- CuAu-ordered copper thiogallate (P-4m2): hybrid DFT (HSE06) theoretical direct band gap 1.782 eV [observed: CuGaS2 (I-42d): band gap 2.53 eV]
- ilmenite-type magnesium metagermanate (R-3): hybrid DFT (HSE06) theoretical direct band gap 6.158 eV, hole eff. mass (directional harmonic avg.) 1.690 mₑ [observed: MgGeO3 (Pbca): optical gap 5.68 eV (polycrystal, 295 K, diffuse reflectance)]
- Hf2N2Se (P63/mmc), +1.6% biaxial strain in the (0001) plane, other dimensions held: DD-PBE0 theoretical direct band gap 2.417 eV
- BaCa4Te3Se2 (Cm), -1.2% (010) biaxial strain: hybrid DFT (HSE06) theoretical direct band gap 2.865 eV, hole eff. mass (directional harmonic avg.) 0.378 mₑ, energy difference ΔE with respect to the unstrained lattice 2.324 meV/atom, ⟨σ_∥⟩ (tension positive) -0.986 GPa